## α-CaF2, -1.5% biaxial strain in the (110) plane
MACE-MPA-0 (machine-learned potential) results
V/N: 14 Å³/atom
measured: unstrained CaF2 (Fm-3m): volume = 13.58 Å³/atom (diffraction)

## Rh4CuAl5 (P4/mmm, #123)
DFT (r2SCAN) results
V/N: 13 Å³/atom